DFT (PBEsol) gives cobalt nickel silicide (CoNi3Si4) (Pmc21) (+1.6% biaxial strain in the (001) plane) a density of states within about 0.4 eV of the Fermi level of 0.304 states/eV per atom, an energy relative to the unstrained cell of 4.591 meV/atom and a mean in-plane stress, positive in tension of 3.685 GPa.
MS2 gives iron(II) oxide (I-4m2) a density of states within about 0.4 eV of the Fermi level of 0.352 states/eV per atom and a largest spin moment on one atom of 3.016 μB. In experiments on FeO (Fm-3m), the ordered moment is 4.03 μB (for Fe, for the composition Fe₀.₉₉O, at 8 K, by neutron diffraction, on a powder).
DFT (PBE) predicts that scandium titanium nitride (ScTiN2) (P4/mmm) (P4/mmm order with 22% unlike pairs) has a density of states within about 0.4 eV of the Fermi level of 0.281 states/eV per atom.
RPBE predicts that the Mo-Al compound MoAl2 (I41/amd) (at 4 GPa) has a density of states within about 0.4 eV of the Fermi level of 0.762 states/eV per atom.
DFT (PBEsol) gives InGa6N2Sb5 (R3m) a density of states within about 0.4 eV of the Fermi level of 0.157 states/eV per atom.
DFT (PBE) gives Si2CGe (P3m1) (+3% biaxial strain in the (0001) plane, other dimensions held) a density of states within about 0.4 eV of the Fermi level of 0.157 states/eV per atom and a mean in-plane stress, positive in tension of 6.386 GPa.
DFT (r2SCAN) gives VSeS (P-6m2) (on the lattice of WSeS) a density of states within about 0.4 eV of the Fermi level of 0.198 states/eV per atom, a spin polarisation near the Fermi level of -13.56 % and a largest spin moment on one atom of 0.977 μB.
LDA (VWN) predicts that titanium vanadium germanide (Ti3V2Ge3) (P63/mcm) (-0.8% uniaxial strain along [0001]) has a density of states within about 0.4 eV of the Fermi level of 0.754 states/eV per atom.
DFT (PBEsol) gives palladium nickel germanide (PdNiGe2) (P21/c) (+3% biaxial strain in the (001) plane) a density of states within about 0.4 eV of the Fermi level of 0.364 states/eV per atom.
optB86b-vdW gives hafnium zirconium niobium nitride (HfZrNbN3) (P-3m1) (P-3m1 order with 33% unlike pairs) a density of states within about 0.4 eV of the Fermi level of 0.356 states/eV per atom.
DFT-LDA gives ruthenium cobalt silicide (RuCo3Si8) (R-3m) (at 8 GPa) a density of states within about 0.4 eV of the Fermi level of 0.325 states/eV per atom.
LDA+SOC predicts that MnAu (Pm-3m) has a density of states within about 0.4 eV of the Fermi level of 0.652 states/eV per atom and a largest spin moment on one atom of 3.591 μB. When MnAu (CsCl type, tetragonally distorted at room temperature, P4/mmm) is measured, the ordered moment is 4.6 μB (for Mn, extrapolated to 0 K).